With DFT-r2SCAN, we obtain for cubic NbCoSi [F-43m, #216] a net magnetization of 0.0 μB per atom.

Calculations on cubic nickel subsulphide [Im-3m, #229] (spin polarisation off) with DFT-r2SCAN yield an average volume per atom of 13 Å^3/atom. Measurements on Ni3S2 (R32) find a volume of 13.50 Å³/atom (diffraction).

With DFT-PBE, we obtain for Fe2WO6 [P42/mmc] a mass density of 2.12 g/cc, an energy above the lowest-energy combination of other phases of 161 meV/atom and a cohesive energy E_c of 5.62 eV per atom.

With DFT-r2SCAN, we obtain for monoclinic Be2(SO4)F2 [C2, #5] an electronic contribution to the dielectric constant of 2.24, a lowest Γ-point optical vibrational wavenumber of 101 1/cm and a highest phonon frequency at Γ with the non-analytical term correction of 1291 1/cm.

Calculations on cubic Zr6Fe14Co8Zn [Fm-3m, #225] with a learned potential, on a structure that the potential relaxed and DFT didn't yield a volume after relaxation with a machine-learning interatomic potential instead of DFT of 13.56 Å^3/atom, a ΔE_f with both energy and relaxation from an ML potential instead of DFT of -0.175 eV per atom and a ML-potential decomposition energy (negative if stable, structure relaxed by the potential and not by DFT) of 26 meV/atom.

With r2SCAN+D4, we obtain for trigonal BiCuP2Se6 [P-31c, #163] a net magnetization of 0.0 μB per atom.

With DFT-PBE, we obtain for SmMgAu2 [Fm-3m] an average volume per atom of 22 Å^3/atom.

Calculations on Ti6WSi [Pm-3] with DFT-r2SCAN yield a formation energy of -0.2 eV per atom.

With r2SCAN+U, we obtain for tetragonal Ba2CoNbO6 [P4/mbm, #127] an average volume per atom of 13 Å^3/atom.

Calculations on orthorhombic CsCr3Bi5 [Amm2, #38] with DFT-r2SCAN yield a formation energy of 0.0 eV per atom.

With r2SCAN+U, we obtain for hexagonal strontium manganite [P6_3/mmc, #194] a mass density of 5.12 g/cc and an energy above the lowest-energy combination of other phases of 54 meV/atom.

Calculations on rhombohedral ordered Cs0.5Rb0.5Cl [R-3m, #166] with DFT-PBE yield an average volume per atom of 41 Å^3/atom.